First-principles data

r2SCAN gives Sr2NF in I41/amd a magnetic moment per atom of 0.00 μB per atom. r2SCAN gives GdF3 in P63/m (remark: the magnetic order is undecided) a magnetic moment per atom of 1.75 μB per atom. Measurements on GdF3 (Pnma) find a saturation moment per atom of 1.75 μB (powder, 2 K, VSM magnetometry). r2SCAN gives Cu2CoRhO4 (copper cobalt rhodium oxide) in R-3m, No. 166 a magnetic moment per atom of 0.00 μB per atom. r2SCAN predicts that SrCa5Se (strontium calcium selenide) in R3m, No. 160 has a magnetic moment per atom of 0.00 μB per atom.